DFT results

compound  symmetry  case  theory  remark  result  lab value
Mg₂CuZnO₄  P4mm  -  MACE-MPA-0 (machine-learned potential)  -  single-crystal elastic constant C44 85.88 GPa  -
HfZr₂N₃  P3̄m1  uniaxial strain ε = +1.2% along [112̄0]  DFT (PBEsol)  -  mean density of states in a window of roughly ±0.4 eV centred on EF 0.320 states/eV per atom; elastic strain energy 1.746 meV per atom; uniaxial stress (+ tensile, − compressive) 4.269 GPa  -
Pb2HfZrO6  R3m  -1.2% biaxial strain in the (11-20) plane  DFT (PBE)  doubtful  hole effective mass (harmonic mean over directions) 0.833 m_0  -
CuFeV2O7  C2  -  DFT (PBEsol)  -  cell length a 6.355 Å; b-axis length 8.325 Å; unit-cell edge length c 5.020 Å; ρ 4.302 g/cm^3; nearest-neighbor distance averaged over all atoms 1.767 Å; angle between the a and c axes of the conventional cell 104.4 deg  -
WSSe  -  two-dimensional (2D) nanosheet  PW91  doubtful  electron affinity χ 4.15 eV  -
Ag₆STeI₂  C2  uniaxial strain ε = -2.25% along [001]  DFT (PBE)  -  distance from silver to the furthest atom in its first coordination sphere 3.025 Å; average transverse strain 1.080 %  -
AlB₃As₄  P4̄3m  (001)-plane biaxial strain: -1.5%  DFT-LDA  doubtful: it includes the strain energy of another functional's geometry  elastic strain energy 4.181 meV per atom  -
LuBiAl₂O₆  P4/mmm  external pressure of 5 GPa  DFT (PBE)  without LO-TO splitting  top zone-centre optical mode 804 1/cm  -
Al4As3Sb  R3m  +3.6% biaxial strain in the (10-10) plane  DFT (PBE)  -  hole effective mass (harmonic mean over directions) 0.220 m_0  -
Sb₂Se₂Te  R3̄m  (0001)-plane biaxial strain: +3%  MACE-MPA-0+D3(BJ) (machine-learned potential)  -  elastic strain energy 9.210 meV per atom; average in-plane normal stress (+ tensile, − compressive) 1.732 GPa  -
GaBAs2  R3m  +1% biaxial strain in the (10-10) plane  mBJ  -  computed direct band gap 0.694 eV  -
Cd₅S₂SeTe₂  R3m  -2.25% strain along the [0001] axis, no transverse cell relaxation  DFT (r2SCAN)  -  computed direct band gap 0.531 eV  -
Fe₂CoNi  P4/mmm  uniaxial strain ε = -0.5% along [001]  PET-OMat-S (machine-learned potential)  -  mean atomic volume 11.4 Å³/atom  -
tetragonal titanium hydride  -  (110)-plane biaxial strain: +1%  PET-OMat-S (machine-learned potential)  -  mean atomic volume 7.2 Å³/atom  unstrained TiH2 (I4/mmm): volume = 7.25 Å³/atom (diffraction)
chalcopyrite cadmium silicon arsenide  -  -  AM05  -  mean atomic volume 24.2 Å³/atom  -
MoSbF  P-6m2  -  rev-vdW-DF2  -  mean density of states in a window of roughly ±0.2 eV centred on EF 0.793 states/eV per atom; spin polarization P close to the Fermi level 47.22 %; largest atomic spin magnetic moment 1.703 μ_B  -
TeSe  P3₂21  (0001)-plane biaxial strain: +1.6%  PBE+D3(BJ)  -  strain along the (0001) plane normal -1.089 %  -
CrVO4-type PVO₄  Cmcm  moments aligned ferromagnetically  DFT (PBE)  doubtful: it includes the strain energy of another functional's geometry  E_form -2.21 eV/atom  -
Sb₄N₃F₃  C2/m  external pressure of 3 GPa  DFT (PBEsol)  -  mean atomic volume 14.5 Å³/atom  -
W₃Mo₂  Fmmm  -  DFT (PBEsol)  -  mean atomic volume 15.6 Å³/atom  -
MoWO6  P4/mmm  +0.5% biaxial strain in the (001) plane  DFT (PBE)  -  cell length a 5.439 Å; unit-cell edge length c 3.824 Å; ρ 5.517 g/cm^3; nearest-neighbor distance averaged over all atoms 1.915 Å; minimum distance from O to its nearest neighbors 1.912 Å; distance from oxygen to the furthest atom in its first coordination sphere 1.927 Å  -
CuAu-ordered InGaP2  P-4m2  -  DFT (PBEsol)  -  Debye temperature from elastic wave velocities 350.5 K  -
BaSrIrO₄  I4mm  (001)-plane biaxial strain: -1%  DFT (PBEsol)  -  mean density of states in a window of roughly ±0.2 eV centred on EF 0.516 states/eV per atom; elastic strain energy 3.176 meV per atom; average in-plane normal stress (+ tensile, − compressive) -3.487 GPa  -
In3AlP4  P-43m  +1.2% biaxial strain in the (001) plane  DFT (r2SCAN)  -  average electron effective mass 0.13 m_0  -